First-principles data

V12AlGe3 (space group Pmmm) by DFT-r2SCAN -> largest spin magnetic moment in an atom-centered sphere 0.77 μ_B, relative energy of the lowest-lying non-altermagnetic spin structure (lowest altermagnet taken as zero) -2.4 meV per magnetic atom
YMn6AlGe5 (space group P-6m2) by DFT-r2SCAN -> largest spin magnetic moment in an atom-centered sphere 3.19 μ_B, relative energy of the lowest-lying non-altermagnetic spin structure (lowest altermagnet taken as zero) -57 meV per magnetic atom
Ta4CrSi3 (space group I4/mcm) by DFT-r2SCAN -> largest spin magnetic moment in an atom-centered sphere 2.35 μ_B
Ba2CaCu2ZnO6 (space group P4/mmm) by r2SCAN+U -> largest spin magnetic moment in an atom-centered sphere 0.55 μ_B
Mg2CrPd8 (space group C2/m) by DFT-r2SCAN -> largest spin magnetic moment in an atom-centered sphere 3.40 μ_B
ZnNi9O10 (space group P-1) by r2SCAN+U -> largest spin magnetic moment in an atom-centered sphere 1.67 μ_B
CsMnCl3 (space group R-3m) by r2SCAN+U+rVV10 -> largest spin magnetic moment in an atom-centered sphere 4.47 μ_B
Sr2MnGaO5 (space group Fmmm) by r2SCAN+U -> largest spin magnetic moment in an atom-centered sphere 3.24 μ_B, mean spin-splitting energy over the uppermost 1 eV of the occupied bands 0.019 eV, average spin splitting within 1 eV above the conduction band minimum 0.00 eV, relative energy of the lowest-lying non-altermagnetic spin structure (lowest altermagnet taken as zero) 2.6 meV per magnetic atom; vs experiment: Sr2MnGaO5 (Ima2): ordered moment = 3.16 μB (for Mn, neutron powder diffraction)
Ti2FeNiPt2Ga2 (space group P-4m2) by DFT-r2SCAN -> largest spin magnetic moment in an atom-centered sphere 2.30 μ_B
NiRh6Pt (space group C2/m) by DFT-r2SCAN -> largest spin magnetic moment in an atom-centered sphere 0.94 μ_B
RbRhF6 (space group R-3) by DFT-r2SCAN -> largest spin magnetic moment in an atom-centered sphere 1.01 μ_B
MnSc2O4 (space group Fd-3m) by r2SCAN+U -> largest spin magnetic moment in an atom-centered sphere 4.12 μ_B